Calculated properties

Fe₃Pt₁₂Al (No. 123), +1.5% biaxial strain in the (001) plane / DFT-PBEsol / cell parameter a 3.927 Å / length of lattice vector c 15.10 Å / theoretical density 18.08 g cm⁻³ / nearest-neighbor distance averaged over all atoms 2.716 Å / minimum first-shell coordination distance d_min of Fe 2.708 Å / first-shell Fe bond distance (max.) 2.777 Å
MoRu (No. 221) / mBEEF / volume 15 A^3/atom
Ti3Sn (Pmmn), +2% uniaxial strain along [001] / PBEsol+DMFT / highest long-lived on-site d-electron moment in the paramagnetic (PM) phase 0.260 Bohr magnetons / largest instantaneous d-electron local moment 1.697 Bohr magnetons / quasiparticle mass enhancement 1.301
Cd4ScAlO7 (P63/mmc) / SevenNet-0 (machine-learned potential) / frequency of the lowest Γ-point optical mode (negative values denote imaginary frequencies) 14.17 cm^-1
In₆AlGaAs₈ (No. 38) / MACE-MPA-0 (machine-learned potential) (remark: without LO-TO splitting) / top zone-centre optical mode 326 cm^-1
TeSe₃O (No. 1) / DFT-r2SCAN / orientationally averaged effective hole mass (harmonic average) 0.773 m0
CsKMoBr₆ (No. 216), on the lattice of CsKUBr6 / DFT-HSE06 / D(E) averaged from about 0.2 eV below to about 0.2 eV above E_F 0.660 states/eV per atom / spin polarization near the Fermi level 100 % / maximum local spin moment 1.584 Bohr magnetons
cubic Laves phase CaRh₂ / MACE-MPA-0 (machine-learned potential) / frequency of the lowest Γ-point optical mode (negative values denote imaginary frequencies) 84.88 cm^-1
Zn₆TiO₈ (No. 225) / DFT-r2SCAN / orientationally averaged effective hole mass (harmonic average) 0.877 m0
Sc2Cu9Ga (P4/mmm) / HISS / calculated E_gap 0.0 eV
Bi₄SSeTe₄ (No. 160), -1% uniaxial strain along [11-20] / r2SCAN+rVV10 / cell parameter a 4.286 Å / length of lattice vector c 61.24 Å / theoretical density 7.497 g cm⁻³ / nearest-neighbor distance averaged over all atoms 3.020 Å / minimum first-shell coordination distance d_min of S 3.008 Å / first-shell S bond distance (max.) 3.029 Å
Cs₂Mg₂Zn₆As₃P₃ (No. 42), Fmm2 order with 47% unlike pairs / DFT-PBEsol / volume 22 A^3/atom
CrRh (No. 51), +3.6% shear strain between [010] and [001] / DFT-r2SCAN / D(E) averaged from about 0.2 eV below to about 0.2 eV above E_F 1.024 states/eV per atom / mean Fermi speed 3.489 10⁵ m/s / strain energy 5.515 meV per atom / shearing stress 3.880 GPa
CsMnSb (No. 129) / PBEsol+SOC / maximum local spin moment 3.748 Bohr magnetons / magnitude of the largest atomic orbital magnetic moment 0.046 Bohr magnetons; vs observed: ordered moment 4.31 μB (powder, for Mn, 10 K, neutron diffraction)
Hg₇S₂Te₅ (No. 160) / DFT-HSE06 / calculated E_gap 0.0 eV
Ge2Si7C3 (Cm) / r2SCAN+rVV10 / D(E) averaged from about 0.4 eV below to about 0.4 eV above E_F 0.099 states/eV per atom